compound; symmetry; case; method; remark; result; lab value
tetragonal AgIn intermetallic; P4/mmm; +1% isotropic strain within the (100) plane; PBEsol; -; "density of states within about 0.2 eV of the Fermi energy 0.331 states/eV per atom; average electron speed at the Fermi level 11.90 10⁵ m/s; average in-plane stress (σ_xx + σ_yy)/2 (tensile > 0) -0.269 GPa"; -
trigonal Li2AgHF2; P-3m1; -; PBEsol; doubtful; density of states within about 0.2 eV of the Fermi energy 0.076 states/eV per atom; -
orthorhombic BC2As; Pmm2; +1% isotropic strain within the (100) plane; PBEsol; -; "density of states within about 0.2 eV of the Fermi energy 0.025 states/eV per atom; strain energy per atom 3.545 meV atom⁻¹; average in-plane stress (σ_xx + σ_yy)/2 (tensile > 0) 6.148 GPa"; -
tetragonal scandium yttrium nitride (Sc2YN3); I4/mmm; -; PBEsol; -; "density of states within about 0.2 eV of the Fermi energy 0.026 states/eV per atom; shear modulus (VRH average) 145.9 GPa; Hill Young's modulus E_H 349.0 GPa; elastic constant C11 384.3 GPa; elastic constant C12 92.57 GPa; elastic constant C13 93.85 GPa"; -
Li6CdZn; R-3m; -2.4% biaxial strain in the (0001) plane; PBEsol; -; "density of states within about 0.2 eV of the Fermi energy 0.427 states/eV per atom; strain energy per atom 3.973 meV atom⁻¹; average in-plane stress (σ_xx + σ_yy)/2 (tensile > 0) -1.463 GPa"; -
orthorhombic MoNi3 intermetallic; Pmmn; same cell size and shape as TaNi3; LDA; -; density of states within about 0.2 eV of the Fermi energy 0.858 states/eV per atom; -
monoclinic Hf4AgCu intermetallic; C2/m; -3% axial strain in the [001] direction; PBEsol; -; "density of states within about 0.2 eV of the Fermi energy 0.475 states/eV per atom; strain energy per atom 7.148 meV atom⁻¹; uniaxial stress (+ tensile, − compressive) -4.140 GPa"; -
hexagonal niobium chromium nitride (NbCrN2); P-6m2; -; r2SCAN; -; "density of states within about 0.2 eV of the Fermi energy 0.558 states/eV per atom; average electron speed at the Fermi level 2.015 10⁵ m/s; spin polarization ratio near the Fermi energy 82.88 %; maximum local spin moment 1.035 μB"; -
face-centered cubic cobalt; -; -; optB88-vdW; -; "density of states within about 0.2 eV of the Fermi energy 1.195 states/eV per atom; average electron speed at the Fermi level 3.621 10⁵ m/s; spin polarization ratio near the Fermi energy -75.55 %; shear modulus (VRH average) 100.4 GPa; Hill Young's modulus E_H 261.0 GPa; elastic constant C11 296.4 GPa"; "Young's modulus = 199.7 GPa (β (fcc), 298 K), C11 = 225 GPa (298 K); Co (P63/mmc): shear modulus = 74.82 GPa (polycrystal, 298 K)"
rhombohedral MgSiSb2; R-3m; -; r2SCAN; -; "density of states within about 0.2 eV of the Fermi energy 0.514 states/eV per atom; average electron speed at the Fermi level 7.136 10⁵ m/s"; -
L10 FeNi; P4/mmm; -2% biaxial strain in the (001) plane; PBEsol; -; "density of states within about 0.2 eV of the Fermi energy 0.646 states/eV per atom; average electron speed at the Fermi level 4.540 10⁵ m/s; spin polarization ratio near the Fermi energy -22.04 %; maximum local spin moment 2.444 μB; average in-plane stress (σ_xx + σ_yy)/2 (tensile > 0) -5.453 GPa"; unstrained Fe0.5Ni0.5 (alloy, Fm-3m): ordered moment = 2.54 μB (single crystal, for Fe, 300 K, disordered, neutron scattering)
hexagonal strontium silver gold arsenide (Sr2AgAuAs2); P-6m2; -; optB88-vdW; -; density of states within about 0.2 eV of the Fermi energy 0.029 states/eV per atom; -
trigonal Ge2ScGaTe5; P3m1; -; rSCAN; -; density of states within about 0.2 eV of the Fermi energy 0.374 states/eV per atom; -
TaMoS3Se; P3m1; +1.6% biaxial strain in the (0001) plane; PBEsol; -; density of states within about 0.2 eV of the Fermi energy 0.422 states/eV per atom; -
Ta2GeSn; P-6m2; -; r2SCAN; -; density of states within about 0.2 eV of the Fermi energy 0.823 states/eV per atom; -
monoclinic silver; C2/m; -1.2% isotropic strain within the (001) plane; rVV10; -; "density of states within about 0.2 eV of the Fermi energy 0.276 states/eV per atom; average electron speed at the Fermi level 13.90 10⁵ m/s; strain energy per atom 1.465 meV atom⁻¹; average in-plane stress (σ_xx + σ_yy)/2 (tensile > 0) -1.047 GPa"; -
Al4PSb3; Cmmm; -; r2SCAN; -; density of states within about 0.2 eV of the Fermi energy 0.458 states/eV per atom; -
hexagonal tungsten molybdenum nitride (W2MoN3); P-6m2; -; LDA; -; density of states within about 0.2 eV of the Fermi energy 0.532 states/eV per atom; -
orthorhombic CdB4Ge; Pmmm; -; PBE; -; density of states within about 0.2 eV of the Fermi energy 0.251 states/eV per atom; -
orthorhombic Pd2GeAl; C222; -; LDA; -; "density of states within about 0.2 eV of the Fermi energy 0.453 states/eV per atom; average electron speed at the Fermi level 5.893 10⁵ m/s"; -
monoclinic TiNi3Si3Ge; Pm; -; PBE; -; density of states within about 0.2 eV of the Fermi energy 0.580 states/eV per atom; -
NbTaTi2Si4; Pmmm; -; r2SCAN; -; density of states within about 0.2 eV of the Fermi energy 0.401 states/eV per atom; -
tetragonal Ti4Co5Ni intermetallic; P4/mmm; +2.4% axial strain in the [100] direction; PBE; doubtful: the run may have ended in a false, metastable or unconverged electronic or spin state; "density of states within about 0.2 eV of the Fermi energy 1.206 states/eV per atom; spin polarization ratio near the Fermi energy 19.83 %; maximum local spin moment 0.802 μB; strain energy per atom 5.400 meV atom⁻¹; uniaxial stress (+ tensile, − compressive) 0.767 GPa"; -
TiVO4; Cmmm; -; PBE; -; "density of states within about 0.2 eV of the Fermi energy 0.483 states/eV per atom; spin polarization ratio near the Fermi energy 99.63 %; maximum local spin moment 0.770 μB"; -
rhombohedral palladium platinum sulfide (PdPtS2); R3m; -; r2SCAN+rVV10; -; "density of states within about 0.2 eV of the Fermi energy 0.507 states/eV per atom; average electron speed at the Fermi level 6.042 10⁵ m/s"; -
monoclinic Ti3MoSi3Ge; Pm; -3% axial strain in the [100] direction; r2SCAN+rVV10; -; density of states within about 0.2 eV of the Fermi energy 0.524 states/eV per atom; -
trigonal ordered Sn0.5Ge0.5; P3m1; -; PBE; -; density of states within about 0.2 eV of the Fermi energy 0.131 states/eV per atom; -
orthorhombic ordered Ta0.5Nb0.5N; Pmm2; -; PBEsol; -; density of states within about 0.2 eV of the Fermi energy 0.084 states/eV per atom; -
rhombohedral strontium subnitride; R-3m; +1.6% axial strain in the [0001] direction; LDA (VWN); -; "density of states within about 0.2 eV of the Fermi energy 0.315 states/eV per atom; average electron speed at the Fermi level 4.734 10⁵ m/s"; -
WReSSe3; P3m1; -; r2SCAN; -; density of states within about 0.2 eV of the Fermi energy 0.463 states/eV per atom; -
orthorhombic ordered Sn0.1Ge0.9; Imm2; -; GFN1-xTB (tight binding); -; density of states within about 0.2 eV of the Fermi energy 0.033 states/eV per atom; -
orthorhombic lithium niobium oxide (LiNb2O5); Cmmm; +0.75% axial strain in the [010] direction; optB88-vdW; -; "density of states within about 0.2 eV of the Fermi energy 0.215 states/eV per atom; strain energy per atom 0.682 meV atom⁻¹; uniaxial stress (+ tensile, − compressive) 1.725 GPa"; -